tetragonal CoTaO4 (cobalt tantalum oxide) (I41md, no. 109)
functional: r²SCAN+U
calculated direct gap E_g^dir: 1.60 eV

cubic Mg-Pt-Cu-In compound MgPtCuIn (F-43m, no. 216)
functional: DFT-r2SCAN
total magnetic moment per atom: 0.00 μ_B/atom

ThUOs2 (R-3m)
functional: DFT-PBE
total magnetic moment per atom: 0.00 μ_B/atom

tetragonal Ni-Be compound NiBe3 (P4/mmm, no. 123)
functional: DFT-r2SCAN
shear modulus: 77 GPa
elastic modulus (E): 198 GPa

MgMo2O7 (R-3m)
functional: r²SCAN+U
total magnetic moment per atom: 0.00 μ_B/atom

tetragonal Cs4CaCdSe4 (cesium calcium cadmium selenide) (I-4, no. 82)
functional: r²SCAN+rVV10
calculated band gap E_g: 2.47 eV

L12 TiCo3 (Pm-3m)
functional: DFT-PBE
maximum on-site magnetic moment: 1.12 μ_B
spontaneous magnetization: 0.67 T
absolute DOS spin polarization at E_F: 84 %

cubic MoMnCo21B6 (molybdenum manganese cobalt boride) (F-43m, no. 216)
functional: DFT-r2SCAN
theoretical density: 8.56 g/cm3
signed distance to the hull of all other phases (positive above): 35 meV per atom
cohesive energy: 5.13 eV per atom
N(E_F): 0.69 per eV per atom

rhombohedral PbGeF6 (R-3m, no. 166)
functional: r²SCANh
calculated direct gap E_g^dir: 7.43 eV
theoretical density: 6.43 g/cm3

orthorhombic Rh-Sn compound RhSn2 (Cmce, no. 64)
functional: DFT-r2SCAN
shear modulus: 53 GPa
elastic modulus (E): 138 GPa

corundum (aluminum(III) oxide)
functional: an optimally tuned hybrid (PBE-based)
calculated optimally tuned hybrid-functional separation between the lowest direct gap and the fundamental gap: 0.00 eV
tuned short-range Hartree–Fock exchange fraction: 35.5 %
⟨r²⟩ − ⟨r⟩² of the Wannier function used for tuning: 0.83 Å²

rhombohedral Tl2PbCr2O8 (thallium lead chromium oxide) (R-3m, no. 166)
functional: r²SCAN+rVV10
formation energy: -1.68 eV per atom

monoclinic Cs3Rb3Au2(N3)4 (C2/m, no. 12)
functional: r²SCAN+rVV10
theoretical density: 4.59 g/cm3
cohesive energy: 3.74 eV per atom

triclinic VP2O7 (P-1, no. 2)
functional: DFT-PBE
V/N: 9.6 Å³/atom
measured: VP2O7 (P21): volume 12.38 Å³/atom (diffraction)

tetragonal Ba4Mn2Nb2O11 (barium manganese niobium oxide) (I4/mmm, no. 139)
functional: DFT-PBEsol
maximum on-site magnetic moment: 3.66 μ_B
spontaneous magnetization: 0.00 T
energy of the lowest non-ferromagnetic order relative to the ferromagnetic state: -43 meV per magnetic atom

monoclinic NaMn3O6 (sodium manganese oxide) (C2/m, no. 12)
functional: r²SCAN+U
theoretical density: 3.81 g/cm3
signed distance to the hull of all other phases (positive above): 14 meV per atom

monoclinic CrF4 (chromium(IV) fluoride) (C2, no. 5)
functional: r²SCAN+U
total magnetic moment per atom: 0.00 μ_B/atom

monoclinic Cs2NaAsO4 (P21/m, no. 11)
functional: DFT-r2SCAN
V/N: 19.3 Å³/atom
measured: volume 19.27 Å³/atom (diffraction)

Zr2TiBi3 (P63/mmc)
functional: DFT-r2SCAN
V/N: 26.1 Å³/atom

hexagonal ZrSb (zirconium antimonide) (P63/mmc, no. 194)
functional: DFT-PBE
V/N: 25.6 Å³/atom

monoclinic CsCrBrCl2 (Cc, no. 9)
functional: r²SCAN+rVV10
formation energy: -1.74 eV per atom

β-RbCuC2
functional: DFT-r2SCAN
total magnetic moment per atom: 0.00 μ_B/atom

tetragonal SrCu4P2 (strontium copper phosphide) (P42/mnm, no. 136)
functional: r²SCAN+rVV10
theoretical density: 6.46 g/cm3
cohesive energy: 4.10 eV per atom
N(E_F): 0.189 per eV per atom

hexagonal Na-Pt compound NaPt (P63/mmc, no. 194)
functional: r²SCAN+rVV10
total magnetic moment per atom: 0.00 μ_B/atom

spinel cadmium indium selenide
functional: r²SCAN+rVV10
calculated band gap E_g: 0.79 eV
measured: CdIn2Se4 (phase not stated): band gap 1.55 eV (298 K)

monoclinic Tl2CuPdCl6 (thallium copper palladium chloride) (P21/m, no. 11)
functional: r²SCAN+rVV10
remark: the magnetic order is undecided
maximum on-site magnetic moment: 0.57 μ_B
spontaneous magnetization: 0.05 T
energy of the lowest non-ferromagnetic order relative to the ferromagnetic state: 0.0 meV per magnetic atom

ZrAu2Zn (Fm-3m)
functional: DFT-PBE
K_0: 132 GPa

cubic zirconium(IV) oxide (Fm-3m, no. 225)
functional: DFT-PBE
K_0: 236 GPa
measured: ZrO2 (cubic, Fm-3m): bulk modulus 239 GPa (film, nanostructure, nanocrystalline, 5-10 nm grains, stabilizer-free, derived from indentation, nanoindentation)

monoclinic SrCaRu4As4 (strontium calcium ruthenium arsenide) (C2/m, no. 12)
functional: DFT-r2SCAN
theoretical density: 7.31 g/cm3
signed distance to the hull of all other phases (positive above): 11 meV per atom
cohesive energy: 4.80 eV per atom
N(E_F): 0.29 per eV per atom

monoclinic Hg3SO4 (C2/m, no. 12)
functional: r²SCAN+D4
V/N: 18.6 Å³/atom

monoclinic Ca2TiReO6 (calcium titanium rhenium oxide) (P21/m, no. 11)
functional: DFT-r2SCAN
maximum on-site magnetic moment: 1.16 μ_B
spontaneous magnetization: 0.00 T
energy of the lowest non-ferromagnetic order relative to the ferromagnetic state: -253 meV per magnetic atom

hexagonal MgCoNi2B2 (magnesium cobalt nickel boride) (P6222, no. 180), spin-restricted
functional: DFT-r2SCAN
shear modulus: 105 GPa
elastic modulus (E): 270 GPa